compound; space group; system; functional; remark; result; experiment
BaSr2CaSe4; P2/m; -; rev-vdW-DF2; -; formation energy -2.1 eV/atom; -
WSTe; P-3m1; -; optB88-vdW; -; volume 22 Å³/atom; -
Zn5S2SeTe2; C2/m; -; PET-OMat-S (machine-learned potential); -; volume 21 Å³/atom; -
ScGeSbTe4; R3m; +3% equibiaxial strain in (0001), other strain components zero; r²SCAN+rVV10; -; "mean distance to the nearest neighbour 2.930 Å; shortest distance from Ge to its first shell of neighbours 2.848 Å; longest distance from Ge to its first shell of neighbours 2.848 Å"; -
Hf3S3Se2Te; Cm; -; optB88-vdW; doubtful: it includes the strain energy of another functional's geometry; formation energy -1.5 eV/atom; -
Ni10SnSb; C2/m; -; PET-OMat-S (machine-learned potential); -; volume 12 Å³/atom; -
Ag3Co3SeS5; Cm; -; r²SCAN; -; "hole mass (harmonic mean over directions) 1.160 m_e; highest zone-centre vibration of the computed cell 409.8 cm⁻¹"; -
W4Cu; I4/m; -; PBEsol; -; "elastic constant C44 130.9 GPa; Drude plasma energy (mean over directions) 4.874 eV; Drude plasma energy (in the basal plane) 4.483 eV; Drude plasma energy (along c) 5.576 eV; resistivity times mean free path, ρλ (mean over directions) 9.332 10⁻¹⁶ Ω m²; resistivity times mean free path, ρλ (in the basal plane) 10.92 10⁻¹⁶ Ω m²"; -
Cu4Zn2Si2Se7S; Pm; -; PET-OMAD-S (machine-learned potential); -; volume 20 Å³/atom; -
zinc-blende cadmium sulfide; -; shear strain of +4.5% between the [110] and [001] directions; PBEsol; -; lowest optical phonon at the zone centre (negative if imaginary) 231.3 cm⁻¹; -
NbVW; I4mm; with the lattice vectors of VCrW; PBEsol; without LO-TO splitting; highest zone-center phonon 334 cm-1; -
SnGe6Si; R3m; -; PBEsol; without LO-TO splitting; highest zone-center phonon 376 cm-1; -
Ag5Sn; P2/m; -; HISS; -; density of states within about 0.4 eV of the Fermi level 0.245 states/eV per atom; -
VW3; P4/mmm; -; WC; -; "density of states within about 0.2 eV of the Fermi level 0.389 states/eV per atom; mean Fermi velocity 7.131 10⁵ m/s"; -
Ga2Al5N7; R3m; -; r²SCAN; -; volume 11 Å³/atom; -
CZTS (Cu2ZnSnS4); I-42m; -; PET-OMAD-S (machine-learned potential); -; bulk modulus 76 GPa; Cu2ZnSnS4 (ordered kesterite, I-4): bulk modulus 74 GPa (300 K, high-pressure powder XRD)
Be2PbZnTe4; P3m1; -; r²SCAN; -; electron effective mass 0.59 m_e; -
ZrCoNiSi2; I-4m2; -; SCAN; doubtful: it includes the strain energy of another functional's geometry; formation energy -0.8 eV/atom; -
In2AlGaAs2Sb2; Pm; -3% isotropic strain within the (001) plane; PBEsol; without LO-TO splitting; highest zone-center phonon 335 cm-1; -
Cd3Sb2S4Te2; R-3m; -; rVV10; without LO-TO splitting; highest zone-center phonon 238 cm-1; -
BeMg3S4; Cm; -; PBEsol; -; bulk modulus 64 GPa; -
MgSO4; Pmn21; -; PBEsol; -; volume 11 Å³/atom; MgSO4 (Pnma): volume 11.30 Å³/atom (4 K, diffraction)
HgBiOSe; C2; -; PBEsol; -; electron effective mass 0.28 m_e; -
Cu2Ga2SO3; Cm; with the lattice vectors of Cu2In2SO3; SevenNet-0 (machine-learned potential); without LO-TO splitting; highest zone-center phonon 621 cm-1; -